First-principles data

Au4 V1 (space group I4/m, no. 87), (110) surface, 13.8 Å thick
functional: rSCAN
remark: doubtful: it includes the strain energy of another functional's geometry
surface energy σ: 1.1 J/m2

B2 ScRu, (110) surface, 13.6 Å thick
functional: PW91
remark: doubtful: it includes the strain energy of another functional's geometry
surface energy σ: 1.8 J/m2

BiTaO4 (space group Pmn21)
functional: SevenNet-0 (machine-learned potential)
enthalpy of formation: -2.1 eV per atom

Ge1 Sb2 Se4 (space group R3m, no. 160), sheet, 2 monolayers
functional: DFT (LDA)
remark: doubtful
work function Φ: 4.6 eV

Bi1 Na3 O4 (space group I-42m, no. 121), (100) surface, 5.2 Å thick
functional: DFT-PBE
ionization potential: 5.8 eV

W, (111) film, roughly 7 Å in thickness, outermost W sites occupied by Fe
functional: optB86b-vdW
computed electronic band gap: 0.0 eV

omega-Zr (space group P6/mmm)
functional: DFT-r2SCAN
volume per atom: 23 Å³/atom
experiment: Zr (Im-3m): volume 23.72 Å³/atom (diffraction)

Si4Ge2CSn (space group Pm)
functional: DFT-r2SCAN
remark: doubtful: the cell and its end members may not have kept one structure
ΔH_mix relative to Si4Ge3Sn (Pm) and Si4C3Sn (Pm): 20.07 meV/atom